Simulation summary

PET-MAD-S 1.6 (machine-learned potential) gives Mg2RhAlIn2 [C2/m] a mean atomic volume of 19 Å³ per atom.
optPBE-vdW predicts that Ga2GeTe [I-42d] (under biaxial strain of +1% in the (001) plane) has a mean atomic volume of 28 Å³ per atom.
GGA-PBEsol predicts that Sn3TiS6Se2 [C2/m] has a mean atomic volume of 23 Å³ per atom.
r²SCAN+rVV10 gives GaAl3BP5 [R3m] (+2% biaxial strain in the (0001) plane) a mean atomic volume of 19 Å³ per atom.
r²SCAN predicts that Sr4CaSe3S2 [Cm] has a mean atomic volume of 29 Å³ per atom.
GGA-PBEsol predicts that RuCoNiAl3 [P4mm] (+1% biaxial strain in the (001) plane) has a mean atomic volume of 12 Å³ per atom.
optB88-vdW predicts that PbNaCsF6 [P312] has a mean atomic volume of 22 Å³ per atom.
PBEsol+D3(BJ) predicts that CuPt-ordered AlInP2 [R3m] (3 GPa) has a mean atomic volume of 22 Å³ per atom.
WC gives magnesite (MgCO3) [R-3c] (-0.75% biaxial strain in the (0001) plane) a mean atomic volume of 9 Å³ per atom. Experimentally, unstrained MgCO3 (R-3c) has a volume of 9.32 Å³/atom (diffraction).
GGA-PBEsol gives In3Te2S2 [C2/m] a mean atomic volume of 26 Å³ per atom.
GGA-PBEsol predicts that NiCuTe [F-43m] (-3% biaxial strain in the (001) plane) has a mean atomic volume of 16 Å³ per atom.
r²SCAN predicts that SrGe2S3 [P-3m1] has a mean atomic volume of 23 Å³ per atom.
GGA-PBEsol predicts that CaBaTe2 [P63/mmc] has a mean atomic volume of 36 Å³ per atom.
vdW-DF3-opt1 gives body-centered tetragonal elemental tin [I4/mmm] a mean atomic volume of 27 Å³ per atom. Measurements on it find a volume of 29.51 Å³/atom (diffraction).
GGA-PBEsol gives BaScCuTe3 [P21/m] a mean atomic volume of 29 Å³ per atom.
r²SCAN+D3(BJ)-ATM predicts that RuSr2H6 [Fm-3m] (under biaxial strain of +3% in the (001) plane) has a mean atomic volume of 13 Å³ per atom. When unstrained RuSr2H6 (Fm-3m) is measured, the volume is 12.19 Å³/atom (diffraction).
r²SCAN+D3(BJ) predicts that magnesium germanium nitride [R3m] has a mean atomic volume of 12 Å³ per atom.
AM05 predicts that TlAuScLi [F-43m] has a mean atomic volume of 18 Å³ per atom.
MACE-MPA-0 (machine-learned potential) predicts that Cu2CdSiSe4 [I-42m] has a mean atomic volume of 23 Å³ per atom.
MACE-MPA-0+D3(BJ) (machine-learned potential) gives silver antimony disulfide [Pnma] a mean atomic volume of 23 Å³ per atom. In experiments on AgSbS2 (C2/c), the volume is 23.17 Å³/atom (diffraction).
WC gives Pb2CdSn2S5 [R-3m] (+1.5% biaxial strain in the (0001) plane) a mean atomic volume of 24 Å³ per atom.
GGA-PBEsol predicts that In5Ga2Sb7 [I-4m2] has a mean atomic volume of 33 Å³ per atom.
GGA-PBEsol predicts that Pt8NiPd [P4/m] (-0.8% biaxial strain in the (001) plane) has a mean atomic volume of 14 Å³ per atom.
GGA-PBEsol predicts that Sn2Pb4SeTe5 [P3m1] has a mean atomic volume of 32 Å³ per atom.
r²SCAN predicts that Y3MgO [Pm-3m] has a mean atomic volume of 23 Å³ per atom.
r²SCAN gives Mo4VRu [P4/mmm] a mean atomic volume of 15 Å³ per atom.
r²SCAN+D4 predicts that TlCs2Cl5 [I4mm] has a mean atomic volume of 36 Å³ per atom. As measured, TlCs2Cl5 (Pnma) has a volume of 32.49 Å³/atom (diffraction).
GGA-PBEsol predicts that Sr5BaSSe3Te2 [Cm] has a mean atomic volume of 32 Å³ per atom.
PET-OMAD-S (machine-learned potential) gives CdO [I4/m] a mean atomic volume of 19 Å³ per atom. Experiment gives CdO (Fm-3m) a volume of 12.94 Å³/atom (diffraction).
r²SCAN gives Cd3HgBe2Te6 [P3m1] a mean atomic volume of 31 Å³ per atom.
vdW-DF3-opt2 gives PSN [R-3] a mean atomic volume of 13 Å³ per atom.
GGA-PBEsol gives AlScGe [P-62m] a mean atomic volume of 18 Å³ per atom.